DFT results

Formula	Space group	System	Theory	Remark	Result	expt.
HfTiN2O	I4mm	-	SCAN+rVV10	-	theoretical minimum direct band gap 1.763 eV	-
InVO4 (indium orthovanadate)	Cmcm	uniaxially strained by -1.6% along [100]	HSE06	-	theoretical minimum direct band gap 4.748 eV	-
BaHfO8P2	P-3m1	+0.75% (0001) biaxial strain	HSE06	-	theoretical minimum direct band gap 6.246 eV	-
GeSiC2	R3m	at 20 GPa	r²SCAN50	-	theoretical minimum direct band gap 5.392 eV	-
CdI2-type hafnium(IV) sulfide	-	uniaxially strained by +1.5% along [11-20]	LDA	-	theoretical minimum direct band gap 1.688 eV	-
Bi6Ca4O13	Amm2	-	LDA	-	theoretical minimum direct band gap 1.830 eV	band gap 2.82 eV (powder, diffuse reflectance)
SrMn2NAs	Cmcm	-	HSE06	doubtful: it relaxed to a cell whose proportions differ from the given one's by over 8%	theoretical minimum direct band gap 1.844 eV; mh* (harmonic average over directions) 0.465 m_0; largest local spin magnetic moment μ_spin 3.793 μ_B	-
Br2NbSe2	C2/m	at the lattice parameters of NbSe2I2	rVV10	-	theoretical minimum direct band gap 0.902 eV	-